DFT results

formula; space group; system; theory; remark; result; experiment
KHg2AlS4; I222; at 1.5 GPa; mBEEF; -; average volume per atom 26 Å^3/atom; -
MgPt2Al; P4/mmm; -; LAK; -; density of states within about 0.2 eV of the Fermi energy 0.220 states/eV per atom; -
TaS; I41md; -; r²SCAN; -; "density of states within about 0.2 eV of the Fermi energy 0.463 states/eV per atom; mean Fermi velocity ⟨vF⟩ 5.396 10⁵ m/s; Drude ħω_p (rms average over x, y and z) 5.287 eV; free-carrier plasma energy in the ab plane 5.835 eV; c-axis unscreened plasma energy 3.969 eV; product of resistivity and electron mean free path, averaged over directions 10.93 10⁻¹⁶ Ω m²"; -
hexagonal CdTe; -; +1% uniaxial strain along [0001], other dimensions held; bond-order (force field); without LO-TO splitting; ω_max(Γ) 183 cm⁻¹; unstrained CdTe (F-43m): highest zone-centre phonon = 141 cm⁻¹ (Raman scattering)
SnClBr3; Cc; -; B1WC; -; theoretical min. direct gap 2.784 eV; -
Ta3Co; P4/mmm; -; PBEsol+SOC; -; density of states within about 0.2 eV of the Fermi energy 0.946 states/eV per atom; -
MgInAlSeS3; P1; -; optB88-vdW; -; CBM effective mass 0.27 m_e; -
Ca4Ni; Pm-3m; -; HSE; -; lowest q = 0 optical phonon frequency ν_opt (minus sign if imaginary) 72.83 cm⁻¹; -
HfIr; P4/mmm; -; vdW-DF3-opt1; -; formation energy -0.9 eV/atom; HfIr (phase not stated): formation enthalpy = -196.1 kJ/mol (crystal structure not reported)
CsNa2Sc3Se6; Cm; -; PET-OMat-S (machine-learned potential); -; formation energy -1.5 eV/atom; -
V3Cr4W5; Imm2; -; r²SCAN+rVV10; -; formation energy 0.0 eV/atom; -
high-pressure δ-V2O5; -; +4.5% biaxial strain in the (010) plane, other dimensions held; r²SCAN; without LO-TO splitting; ω_max(Γ) 948 cm⁻¹; unstrained V2O5 (layered V2O5 (PDF 41-1426), Pmmn): highest zone-centre phonon = 996 cm⁻¹ (powder, operando Raman spectroscopy)
Pb2Ti3O8; C2/m; +1.5% biaxial strain in the (010) plane; r²SCAN; -; "distance from lead to the furthest atom in its first coordination sphere 2.350 Å; strain along the (010) plane normal -0.794 %"; -
MgZn2Se3; Pmn21; -; PET-MAD-S 1.6 (machine-learned potential); -; "lowest q = 0 optical phonon frequency ν_opt (minus sign if imaginary) 44.37 cm⁻¹; orientation-averaged phonon thermal conductivity at 300 K 13.26 W/(m K); average lattice thermal conductivity of the isotopically pure crystal at 300 K 13.99 W/(m K)"; MgZn2Se3 (alloy, P63mc): thermal conductivity = 2.287 W/(m K) (295 K, photopyroelectric calorimetry)
Ca2AlN4; I4/mmm; -; r²SCAN+D3(BJ); -; density of states within about 0.2 eV of the Fermi energy 0.804 states/eV per atom; -
MgPo; F-43m; -; PBEsol+SOC; -; "harmonic mean of the directional hole effective masses 0.072 m_e; VRH shear modulus G 8.46 GPa; VRH Young's modulus 23.14 GPa; elastic stiffness c11 35.88 GPa; elastic stiffness c12 25.67 GPa"; -
CdF2; Pnma; -; r²SCAN; -; "theoretical density 6.951 g/cc; nearest-neighbor distance averaged over all atoms 2.273 Å; lattice parameter b 3.557 Å; unit cell dimension c 6.929 Å; average distance from Cd to its 7 nearest neighbors 2.317 Å"; CdF2 (Fm-3m): density = 6.382 g/cm³ (293 K, given as specific gravity)
Y4SbS3; I4/mmm; -; r²SCAN+SOC; doubtful: the average over energy may be far from the value at the Fermi level itself, and can even change the other way; density of states within about 0.2 eV of the Fermi energy 0.428 states/eV per atom; -
ScTaO4; I41md; -; evGW0@r²SCAN; -; theoretical bandgap 5.2 eV; -
IrPdCuGa; F-43m; -1% biaxial strain in the (001) plane; HSE; -; average volume per atom 13 Å^3/atom; -
Pt2B; I4/mcm; on the lattice of Co2B; r²SCAN+rVV10; -; density of states within about 0.4 eV of the Fermi energy 0.296 states/eV per atom; -
MnHgCl2; C2/m; +2.4% biaxial strain in the (010) plane; SOGGA11-X; -; theoretical bandgap 3.6 eV; -
AgNCO; P21/m; +2% biaxial strain in the (001) plane; rVV10; -; average volume per atom 15 Å^3/atom; unstrained AgNCO (P21/m): volume = 14.89 Å³/atom (diffraction)
ZrVAs; I4/mmm; -; r²SCAN; -; density of states within about 0.2 eV of the Fermi energy 0.585 states/eV per atom; -
Cu2InAlO4; C2/m; -; GGA-PBEsol; -; CBM effective mass 0.52 m_e; -
Ga3B4Sb7; R3m; -; PET-OMat-S (machine-learned potential); -; bulk modulus B 65 GPa; -
Pb3Ge4S3Se4; R3m; -; GGA-PBEsol; -; "theoretical density 6.781 g/cc; nearest-neighbor distance averaged over all atoms 2.822 Å; a 4.010 Å; unit cell dimension c 69.86 Å; mean distance between the lead site and the 6 closest atoms 2.978 Å"; -
HfZrSn2Se8; I-4m2; -; GAM; -; density of states within about 0.4 eV of the Fermi energy 0.320 states/eV per atom; -
Sn3PbS3Se; Cm; -; GGA-PBEsol; -; bulk modulus B 55 GPa; -
Ti3Zn6Si2Ge; C2/m; -; PET-MAD-S 1.6 (machine-learned potential); -; bulk modulus B 108 GPa; -
Rb2K2BeAsP; R3m; -3% uniaxial strain along [11-20], other dimensions held; r²SCAN; -; "lowest q = 0 optical phonon frequency ν_opt (minus sign if imaginary) 38.81 cm⁻¹; average ε∞ 4.122; n∞ (orientational average) 2.030"; -
Sr3Al2Se6; I4/mmm; -; r²SCAN; -; average volume per atom 27 Å^3/atom; -